| Formula | Space group | Case | Method | Mean atomic volume [Å3/atom] | lab value |
|---|---|---|---|---|---|
| MgAu3 | Pmmn | - | PET-OMat-S (machine-learned potential) | 18 | MgAu3 (Cmcm): volume 16.92 Å³/atom (diffraction) |
| Hf8VMo | P2/m | 1 + 1 superlattice | r2SCAN meta-GGA | 21 | - |